Calculated properties

| Formula | Symmetry | Case | Theory | Remark | Theoretical band-gap energy [eV] | measured |
|---|---|---|---|---|---|---|
| Rb$_2$AuCuSe$_2$ | C2/m, No. 12 | under uniaxial strain of +2% in the [100] direction | HSE06 | - | 2.31 | - |
| ZrPd2O6 | P-31m | - | ωB97X | - | 7.69 | - |
| HfTiWSi$_6$ | P2, No. 3 | - | HSE06 | - | 0.00 | - |
| ordered Sc$_2$Hf$_{0.5}$Ti$_{0.5}$In$_3$ | I4/mmm, No. 139 | - | optB86b-vdW | - | 0.00 | - |
| ZrPd$_2$Mg | P6$_3$/mmc, No. 194 | - | HSE06 | - | 0.00 | - |
| SrIn$_5$ | F$\bar{4}$3m, No. 216 | - | HSE06 | - | 0.00 | - |
| LiSnAs | R$\bar{3}$m, No. 166 | -3% biaxial strain parallel to (10$\bar{1}$0) | HSE06 | - | 0.00 | - |
| LaSn$_2$Sb | P4/mmm, No. 123 | - | HSE12s | - | 0.00 | - |
| W$_5$Au | Cmmm, No. 65 | at the lattice parameters of Ta$_5$Au | HSE06 | - | 0.00 | - |
| Sr2CuO2F | R-3m | - | HSE06 | - | 3.76 | - |
| Mg$_3$BN$_3$ | P4/mmm, No. 123 | +2.4% [001] uniaxial strain, lateral dimensions fixed | DD-r²SCANH | - | 2.15 | - |
| Hf$_2$AlN | P6$_3$/mmc, No. 194 | at the lattice parameters of Ti$_2$AlN | LDA | - | 0.00 | - |
| WV2C3 | Cm | - | HSE06 | - | 0.00 | - |
| ordered Ti$_{0.25}$Zr$_{0.75}$S$_{0.25}$Se$_{1.75}$ | P3m1, No. 156 | -0.5% biaxial strain parallel to (0001) | r2SCAN | - | 0.23 | - |
| NbPt$_3$ | Pm$\bar{3}$m, No. 221 | - | r2SCAN | - | 0.00 | - |
| ordered Hf$_{0.25}$Zr$_{0.5}$Ti$_{0.25}$O$_2$ | Pm, No. 6 | +2% biaxial strain parallel to (001) | HSE06 | - | 4.93 | - |
| Pt$_2$AuZn$_3$ | P4/mmm, No. 123 | under an applied pressure of 3 GPa | r2SCAN | - | 0.00 | - |
| SrCuO6I | P312 | +0.75% uniaxial strain along [1-100] | HISS | - | 3.45 | - |
| CuBC$_4$N$_4$ | P$\bar{4}$3m, No. 215 | - | r2SCAN | - | 3.46 | - |
| V6Mo3MnCr2 | Cmmm | - | HSE06 | - | 0.00 | - |
| Ga4Se5S | Cm | - | optB88-vdW | - | 0.54 | - |
| SnSeS | P2/m, No. 10 | - | MGGAC | - | 1.65 | SnSeS (alloy, P-3m1): band gap 1.59 eV (nanostructure, diffuse reflectance) |
| Y$_2$Rh$_2$PbSi | Imma, No. 74 | - | PBEsol | - | 0.00 | - |
| BaIrRhB$_2$ | F222, No. 22 | - | PBEsol | doubtful: it relaxed to a cell whose proportions differ from the given one's by over 8% | 0.00 | - |
| MoNi$_3$ | Pmmm, No. 47 | at the lattice parameters of MoPt$_3$ | r²SCAN+rVV10 | - | 0.00 | - |
| Cu2MgSiS4 | I-42m | - | HSE06 | - | 3.00 | Cu2MgSiS4 (Pmn21): band gap 3.2 eV (powder, UV/Vis/NIR diffuse reflectance) |
| KBO$_2$ | C2/m, No. 12 | - | HSE06 | - | 6.88 | - |
| orthorhombic BaTiO$_3$ | - | strained +2.25% in shear between [001] and [010] | HISS | - | 4.35 | unstrained BaTiO3 (perovskite, P4mm): band gap 3.3 eV (approximate) |
| ordered WSe$_{1.5}$Te$_{0.5}$ | P3m1, No. 156 | +3% biaxial strain parallel to (0001) | HSE06 | - | 0.74 | - |
| ordered Ta$_{0.5}$Nb$_{0.5}$Au | P4/mmm, No. 123 | at the lattice parameters of TaNbPd$_2$ | TPSS | - | 0.00 | - |
| CsRbTeF$_6$ | P3, No. 143 | +1% biaxial strain parallel to (0001) | PBEsol | - | 4.58 | - |
| 1T-PdSe$_2$ | - | - | HSE12 | - | 0.00 | PdSe2 (orthorhombic, Pbca): band gap 0.4 eV (polycrystal, thermal gap, p-type) |